DFT results

Within PET-OMAD-S (machine-learned potential), Li$_2$HgSiSe$_4$ (I-42m) (remark: without LO-TO splitting) is found to have a highest zone-center phonon frequency of 433 cm-1.
Within r2SCAN, calcium magnesium oxide (P4/nmm) (remark: without LO-TO splitting) is found to have a highest zone-center phonon frequency of 692 cm-1.
Zr$_3$N$_2$ (R-3m) was studied in PET-MAD-S 1.6 (machine-learned potential) (remark: without LO-TO splitting), where its highest zone-center phonon frequency equals 454 cm-1.
Ti$_3$TaNb$_2$W$_3$Al$_3$ (Imm2) (+1% equibiaxial strain in (001)) was studied in PBEsol (remark: without LO-TO splitting), where its highest zone-center phonon frequency equals 339 cm-1.
Within r2SCAN, CaScAu2Ga2 (P-3m1) (on the lattice of SrScAu2Ga2) (remark: without LO-TO splitting) is found to have a highest zone-center phonon frequency of 209 cm-1.
Within r2SCAN, Y2LuAlO6 (R-3) (+1% biaxial strain in the (10-10) plane) (remark: without LO-TO splitting) is found to have a highest zone-center phonon frequency of 683 cm-1.
ZrAuCuIn (F-43m) was studied in PET-MAD-S 1.6 (machine-learned potential) (remark: without LO-TO splitting), where its highest zone-center phonon frequency equals 159 cm-1.
Within HSE06, zinc-blende cupric oxide (+2.4% strain along [110], no Poisson relaxation) (remark: doubtful: the cells may differ in a second way, such as a distortion that only some of them made, so their differences needn't come from the stated change; without LO-TO splitting) is found to have a highest zone-center phonon frequency of 254 cm-1. In the lab, unstrained CuO (monoclinic tenorite, C2/c) shows a highest zone-centre phonon of 633.5 cm⁻¹ (powder, in situ Raman).
CuPbBi (F-43m) was studied in LDA (remark: without LO-TO splitting), where its highest zone-center phonon frequency equals 107 cm-1.
ordered MgTe$_{0.25}$Se$_{0.75}$ (Pm-3m) (+1% equibiaxial strain in (111)) was studied in PET-OMat-S (machine-learned potential) (remark: without LO-TO splitting), where its highest zone-center phonon frequency equals 254 cm-1.
BaCaNi2Si2 (P4mm) was studied in MACE-MPA-0 (machine-learned potential) (remark: without LO-TO splitting), where its highest zone-center phonon frequency equals 278 cm-1.
Within PET-MAD-S 1.6 (machine-learned potential), LaRuIn$_5$ (P4/mmm) (remark: without LO-TO splitting) is found to have a highest zone-center phonon frequency of 193 cm-1.